Computed values

| Formula | Symmetry | Case | Method | Result | experiment |
|---|---|---|---|---|---|
| (01$\bar{1}$2)-oriented NiPtO$_2$ surface | R$\bar{3}$m | - | r2SCAN | work function 5.2 eV | - |
| BeGeAs$_2$ | I$\bar{4}$2d | - | r2SCAN | binding energy of a hydrogen-like donor 30.6 meV; orbital radius of a hydrogen-like donor 19.2 Å; static permittivity that screens a point charge 12.2 | - |
| Au$_3$Bi$_5$Sb | P31m | - | r²SCAN+D4 | volume 28 Å³ per atom | - |
| UIrSi | Pnma | - | r²SCAN+rVV10 | calculated band gap 0.0 eV | - |
| Sc$_2$Rh$_3$In | P$\bar{3}$m1 | - | r2SCAN | energy of formation -1.0 eV per atom | - |
| K$_2$TeCl$_4$ | I4/mmm | - | r²SCAN+rVV10 | density 2.76 g/cm³; energy above competing phases 50 meV/atom; cohesive energy 2.95 eV/atom | - |
| LaSnO | P4/nmm | - | HSE06+D3 | density 6.82 g/cm³; energy above competing phases -10 meV/atom | - |
| Li$_8$NbO$_6$ | P$\bar{1}$ | - | r2SCAN | net moment 0.0 μB per atom | - |
| Ra16Ga16O39(O2) | P1 | no spin | r2SCAN | density 7.28 g/cm³; cohesive energy 4.94 eV/atom | - |
| Bi(N$_3$)$_3$ (bismuth triazide) | P$\bar{1}$ | - | HSE06 | calculated least direct gap 3.06 eV; calculated band gap with spin-orbit coupling 2.46 eV | - |
| Sc$_8$RuV$_7$O$_{32}$ | C2 | - | r2SCAN | shear modulus 54 GPa; Young's modulus 146 GPa | - |
| CuAuF$_5$ | P$\bar{1}$ | - | r2SCAN | calculated least direct gap 0.85 eV | - |
| CaCd$_2$Sb$_2$ | P$\bar{3}$m1 | - | HSE06 | energy of formation -0.6 eV per atom | - |
| CrVO4-type indium(III) phosphate | - | spin polarisation off | HSE06 | volume 12 Å³ per atom | InPO4 (Cmcm): volume = 11.75 Å³/atom (diffraction) |
| Ca$_3$Sn$_2$O$_7$ | Cmc2$_1$ | - | r2SCAN | electronic permittivity 3.74; lowest optical vibration at Γ 96 cm⁻¹; highest vibration at Γ, with the longitudinal shift 712 cm⁻¹ | - |
| Pd$_4$S (tetrapalladium sulfide) | P$\bar{4}$2$_1$c | (100) surface plane | RPBE | surface energy 0.8 J/m² | - |